Task: estimate the DFT-LDA result for orthorhombic Al4S4TeSe (Imm2, No. 44).
Answer: highest Γ-point phonon frequency of the simulation cell 495.7 cm^-1 and Al2S2Se–Al2S2Te mixing energy (I41md endmembers as reference) 1.375 meV/atom

Q: What does HSE give for orthorhombic InAl4P5 (Imm2, No. 44) (+4.5% shear strain between [100] and [001])?
A: The theoretical bandgap is 2.00 eV.

Task: estimate the BLYP result for orthorhombic GaAl3N2As2 (Cmm2, No. 35).
Answer: electronic DOS in a window of about ±0.4 eV centered on the Fermi energy 0.156 states/eV per atom

Task: estimate the PBEsol+DMFT result for rhombohedral PdSnF6 (R-3, No. 148) (+1.5% biaxial strain in the (0001) plane, other dimensions held).
Answer: maximum PM-phase persistent d-shell moment 1.847 μ_B and largest instantaneous d-shell moment m_inst 1.886 μ_B

Task: estimate the r²SCAN result for tetragonal Ti2IrAg (P4/mmm, No. 123) (on the lattice of Sc2IrAg) (remark: without LO-TO splitting).
Answer: highest phonon wavenumber at q = 0 (without LO–TO splitting) 236 cm^-1

Q: What does PET-OMat-S (machine-learned potential) give for orthorhombic BaCu2VS4 (I222, No. 23)?
A: The mean atomic volume is 23.0 Å³ per atom.

Q: What does PBE0 give for trigonal Hg3SSe2 (P3m1, No. 156) (-2.4% uniaxial strain along [11-20]) (remark: doubtful: the k-mesh, or the interpolation on it, may be too coarse)?
A: The theoretical bandgap is 0.38 eV.

Q: What does rev-vdW-DF2 give for hexagonal CaAu3SnGe (P-6m2, No. 187) (remark: without LO-TO splitting)?
A: The highest phonon wavenumber at q = 0 (without LO–TO splitting) is 160 cm^-1.

Q: What does HSE give for tetragonal TiNbMoAl (P4mm, No. 99) (+3.6% shear strain between [001] and [110]) (remark: without LO-TO splitting)?
A: The highest phonon wavenumber at q = 0 (without LO–TO splitting) is 324 cm^-1.

Q: What does r²SCAN give for tetragonal BeCdSn2As4 (I-4, No. 82)?
A: The m_h* (harmonic average over directions) is 0.097 mₑ.

Task: estimate the r2SCAN+D4 result for Cs2K3LiF6 (C2) (remark: doubtful).
Answer: m_h* (harmonic average over directions) 3.389 mₑ

Task: estimate the MACE-MPA-0 (machine-learned potential) result for orthorhombic Ba2IrCu (Amm2, No. 38).
Answer: mean atomic volume 30.5 Å³ per atom

Q: What does CAM-B3LYP give for tetragonal CdSe (I4/m, No. 87)?
A: The mean atomic volume is 34.6 Å³ per atom.
When CdSe (P63mc) is measured, the volume is 28.05 Å³/atom (diffraction).

Q: What does rVV10 give for monoclinic CoC2N2S2 (C2/m, No. 12)?
A: The net spin moment is 0.14 μ_B/atom.

Q: What does LAK give for tetragonal RhAg3Zn4 (P4/mmm, No. 123)?
A: The electronic DOS in a window of about ±0.2 eV centered on the Fermi energy is 0.248 states/eV per atom.

Task: estimate the r²SCAN result for orthorhombic BeCdSe2 (Pmn2_1, No. 31).
Answer: formation energy from the elements -0.79 eV per atom

Q: What does GGA-PBEsol give for monoclinic La2YTl3Se6 (C2/m, No. 12)?
A: The m_h* (harmonic average over directions) is 0.288 mₑ, the Hill shear modulus is 22.18 GPa, the aggregate Young's modulus Y (VRH) is 56.48 GPa, the highest Γ-point phonon frequency of the simulation cell is 169.1 cm^-1, the LaTlSe2–YTlSe2 mixing energy (R-3m endmembers as reference) is 3.954 meV/atom and the polycrystalline Poisson's ratio ν (Hill average) is 0.274.

Task: estimate the M06-HF result for orthorhombic Ga2NP (Pmc2_1, No. 26) (on the lattice of Al2NP).
Answer: theoretical bandgap 6.32 eV

Q: What does SCAN+rVV10 give for tetragonal La2AsO2 (I4/mmm, No. 139) (on the lattice of Y2AsO2)?
A: The electronic DOS in a window of about ±0.2 eV centered on the Fermi energy is 0.215 states/eV per atom.

Task: estimate the optB88-vdW result for rhombohedral Sc2Pd3In2 (R-3m, No. 166) (remark: doubtful: it includes the strain energy of another functional's geometry).
Answer: formation energy from the elements -0.73 eV per atom

Task: estimate the MACE-MPA-0 (machine-learned potential) result for Ti2CuNi3Al2 (P-4m2) (remark: without LO-TO splitting).
Answer: highest phonon wavenumber at q = 0 (without LO–TO splitting) 299 cm^-1

Task: estimate the GGA-PBEsol result for rhombohedral BaPbSe2 (R-3m, No. 166).
Answer: m_h* (harmonic average over directions) 0.343 mₑ, Hill shear modulus 23.94 GPa, aggregate Young's modulus Y (VRH) 61.31 GPa, elastic modulus C11 75.82 GPa and elastic modulus C12 24.49 GPa

Task: estimate the PET-OMAD-S (machine-learned potential) result for CaMgSi (P4/nmm).
Answer: lowest q = 0 optical phonon frequency ν_opt (minus sign if imaginary) 141.0 cm^-1

Task: estimate the rVV10 result for hexagonal W3MoSe8 (P-6m2, No. 187) (-2.4% biaxial strain in the (0001) plane).
Answer: strain energy 16.49 meV/atom and average in-plane stress (σ_xx + σ_yy)/2 (tensile > 0) -5.357 GPa